Computed values

## rock-salt ScSb in Fm-3m
PBEsol results
elastic constant C44: 23.97 GPa
Poisson's ratio (Hill average): 0.275
longitudinal speed of sound in a polycrystal: 4.666 km/s
transverse speed of sound in a polycrystal: 2.601 km/s
elastic Debye temperature: 296.8 K

## tetragonal strontium hydride chloride in P4/nmm, No. 129
PBEsol results
elastic constant C44: 27.55 GPa
Poisson's ratio (Hill average): 0.252
longitudinal speed of sound in a polycrystal: 4.640 km/s
transverse speed of sound in a polycrystal: 2.672 km/s
elastic Debye temperature: 331.9 K

## defect chalcopyrite zinc thiogallate in I4̄, No. 82
PET-OMAD-S (machine-learned potential) results
elastic constant C44: 42.79 GPa
Poisson's ratio (Hill average): 0.230
longitudinal speed of sound in a polycrystal: 4.751 km/s
transverse speed of sound in a polycrystal: 2.814 km/s
elastic Debye temperature: 339.6 K

## trigonal ordered Ge₀.₂₅Si₀.₇₅ in P3m1, No. 156
PET-OMAD-S (machine-learned potential) results
elastic constant C44: 40.25 GPa
Poisson's ratio (Hill average): 0.256
Vickers hardness (empirical estimate): 7.219 GPa
longitudinal speed of sound in a polycrystal: 6.791 km/s
transverse speed of sound in a polycrystal: 3.888 km/s
elastic Debye temperature: 469.2 K

## white tin (tin), under 1.5 GPa
PBEsol results
elastic constant C44: 23.90 GPa
lab value: Sn (white tin, I41/amd) at ambient pressure: C44 21.93 GPa (single crystal, 288 K)

## tetragonal TiMoN in I4̄m2, No. 119
PET-OMAD-S (machine-learned potential) results
elastic constant C44: 90.44 GPa
Poisson's ratio (Hill average): 0.294
longitudinal speed of sound in a polycrystal: 6.952 km/s
transverse speed of sound in a polycrystal: 3.757 km/s
elastic Debye temperature: 550.4 K

## cubic NbRuSi in F4̄3m, No. 216
PBEsol results
elastic constant C44: 67.17 GPa
Poisson's ratio (Hill average): 0.373
longitudinal speed of sound in a polycrystal: 6.089 km/s
transverse speed of sound in a polycrystal: 2.740 km/s
elastic Debye temperature: 359.8 K

## akimotoite (magnesium metasilicate) in R3̄, No. 148, under 3 GPa
PET-OMAD-S (machine-learned potential) results
elastic constant C44: 110.3 GPa
Poisson's ratio (Hill average): 0.244
longitudinal speed of sound in a polycrystal: 10.02 km/s
transverse speed of sound in a polycrystal: 5.830 km/s
elastic Debye temperature: 935.6 K
lab value: MgSiO3 (R-3) at ambient pressure: C44 104 GPa (single crystal, Brillouin spectroscopy at room conditions), longitudinal speed of sound 10.01 km/s (Brillouin scattering); MgSiO3 (akimotoite, R-3) at ambient pressure: Poisson's ratio 0.24, transverse speed of sound 5.89 km/s; MgSiO3 (ilmenite, R-3) at ambient pressure: Debye temperature 943 K (from elastic constants, from room-temperature mean sound velocity)

## Zr2HfN3 in P-3m1
MACE-MPA-0 (machine-learned potential) results
elastic constant C44: 152.1 GPa
Poisson's ratio (Hill average): 0.286
longitudinal speed of sound in a polycrystal: 6.824 km/s
transverse speed of sound in a polycrystal: 3.738 km/s
elastic Debye temperature: 541.2 K

## trigonal CuNiAl₃ in P3m1, No. 156
PET-OMat-S (machine-learned potential) results
elastic constant C44: 72.93 GPa
Poisson's ratio (Hill average): 0.231
longitudinal speed of sound in a polycrystal: 6.883 km/s
transverse speed of sound in a polycrystal: 4.071 km/s
elastic Debye temperature: 553.8 K

## trigonal ordered Cd₀.₅Zn₀.₅S in P3m1, No. 156
PET-OMAD-S (machine-learned potential) results
elastic constant C44: 20.17 GPa
Poisson's ratio (Hill average): 0.342
longitudinal speed of sound in a polycrystal: 4.597 km/s
transverse speed of sound in a polycrystal: 2.251 km/s
elastic Debye temperature: 269.1 K

## trigonal AuAg₂In in P3m1, No. 156
SevenNet-0 (machine-learned potential) results
elastic constant C44: 14.58 GPa
Poisson's ratio (Hill average): 0.440
longitudinal speed of sound in a polycrystal: 2.750 km/s
transverse speed of sound in a polycrystal: 0.900 km/s
elastic Debye temperature: 112.9 K

## tetragonal HfRhCoAl in P4mm, No. 99
MACE-MPA-0 (machine-learned potential) results
elastic constant C44: 79.46 GPa
Poisson's ratio (Hill average): 0.366
longitudinal speed of sound in a polycrystal: 4.929 km/s
transverse speed of sound in a polycrystal: 2.267 km/s
elastic Debye temperature: 311.2 K

## wurtzite mercury selenide
PBE results
elastic constant C44: 11.21 GPa
Poisson's ratio (Hill average): 0.358
longitudinal speed of sound in a polycrystal: 2.824 km/s
transverse speed of sound in a polycrystal: 1.329 km/s
elastic Debye temperature: 142.1 K
lab value: HgSe (F-43m): Poisson's ratio 0.361 (isotropic average of measured elastic constants), Debye temperature 151 K (from elastic constants, 10 MHz pulse-echo elastic constants)

## rhombohedral LiO₃Br in R3m, No. 160
PBEsol results
elastic constant C44: 4.16 GPa

## cubic MgNiP in F4̄3m, No. 216
LDA results
elastic constant C44: 43.01 GPa
Poisson's ratio (Hill average): 0.339
longitudinal speed of sound in a polycrystal: 6.403 km/s
transverse speed of sound in a polycrystal: 3.164 km/s
elastic Debye temperature: 440.9 K